DFT results

NiPtCoFe3 (P4mm, No. 99) | MACE-MPA-0 (machine-learned potential) | V/N 12.5 Å³ per atom
PdIrGe2 (Pmc21, No. 26) | rSCAN | V/N 15.9 Å³ per atom
CdZn9 (Amm2), at 2.5 GPa | PET-MAD-S 1.6 (machine-learned potential) (remark: doubtful: it relaxed to a cell whose proportions differ from the given one's by over 8%) | V/N 14.6 Å³ per atom
SnGeSiS6 (P2) | SevenNet-0 (machine-learned potential) | V/N 31.6 Å³ per atom
t-elemental selenium | SevenNet-l3i5 (machine-learned potential) (remark: doubtful: it relaxed to a cell whose proportions differ from the given one's by over 8%) | V/N 34.8 Å³ per atom; vs experimental value: volume 27.10 Å³/atom (diffraction)
MgPbC2N4 (C2/m) | PBE | V/N 14.2 Å³ per atom
PbMgGe2N4 (Cm, No. 8), at 2 GPa | CHGNet 0.3.0+D3(BJ) (machine-learned potential) | V/N 13.2 Å³ per atom
NbLi2Se2 (P-4m2, No. 115), +1.6% biaxial strain in the (001) plane | rSCAN | V/N 20.8 Å³ per atom
cubic lanthanum aluminium oxide (Pm-3m, No. 221), +1% uniaxial strain along [001] | PBE | V/N 11.1 Å³ per atom; vs experimental value: unstrained LaAlO3 (Pm-3m): volume 11.11 Å³/atom (diffraction)
B2NP (P-6m2, No. 187) | optB88-vdW | V/N 12.5 Å³ per atom
K2NiF4-type distrontium stannate (I4/mmm, No. 139), -2% biaxial strain in the (001) plane | r2SCAN | V/N 14.5 Å³ per atom
NiFe2 (P-3m1, No. 164) | EAM (force field) | V/N 11.4 Å³ per atom
MoVP2Cl2 (P-6m2) | r²SCAN+rVV10 | V/N 17.2 Å³ per atom
HgPb2I6 (P3m1, No. 156) | PBE+D3(BJ) | V/N 39.6 Å³ per atom
CsCl-type ZnAu | r2SCAN | V/N 15.7 Å³ per atom; vs experimental value: volume 16.23 Å³/atom (diffraction)
tungsten monophosphide (P-6m2, No. 187) | PET-MAD-S 1.6 (machine-learned potential) | V/N 14.5 Å³ per atom; vs experimental value: WP (Pnma): volume 14.39 Å³/atom (diffraction)
Ga2InScO6 (R3, No. 146), -0.75% biaxial strain in the (0001) plane | r2SCAN | V/N 10.8 Å³ per atom
CuTa (P4/nmm, No. 129) | PBE | V/N 15.4 Å³ per atom
aluminium nitride | RPBE | V/N 10.8 Å³ per atom; vs experimental value: volume 10.43 Å³/atom (diffraction)
α′-InAg3 (Pm-3m, No. 221) | PBEsol | V/N 17.7 Å³ per atom; vs experimental value: volume 17.79 Å³/atom (diffraction)
Al4Ti8CN3 (P-3m1, No. 164), -2% biaxial strain in the (0001) plane | PBEsol | V/N 12.7 Å³ per atom
NbTiZrN3 (Imm2, No. 44), +1.6% biaxial strain in the (001) plane | MACE-MPA-0 (machine-learned potential) | V/N 11.2 Å³ per atom
GaIn3As2P2 (R3m, No. 160) | PBE | V/N 26.6 Å³ per atom
Li3Na2F5 (I4/mmm, No. 139), -1.5% biaxial strain in the (001) plane | PBEsol | V/N 9.9 Å³ per atom
BaSrHf2O6 (Fm-3m) | PBEsol | V/N 14.2 Å³ per atom
MgZnO2 (P-3m1) | r²SCAN+D4 | V/N 9.4 Å³ per atom
cerium(III) vanadate (I41/amd, No. 141) | PBE | V/N 14.7 Å³ per atom; vs experimental value: volume 14.62 Å³/atom (diffraction)
Fe3Rb4O6 (C2/m, No. 12) | PBE+U | V/N 20.4 Å³ per atom
Ga2PAs (P3m1), P3m1 order with 17% unlike pairs | LDA | V/N 20.8 Å³ per atom
niobium monophosphide (I41md, No. 109) | MACE-MPA-0+D3(BJ) (machine-learned potential) | V/N 15.1 Å³ per atom
GaInN2 (P3m1, No. 156), P3m1 order with 38% unlike pairs | PBEsol | V/N 13.4 Å³ per atom
SnHfO4 (Cmmm, No. 65), +1% uniaxial strain along [100] | rev-vdW-DF2 | V/N 12.7 Å³ per atom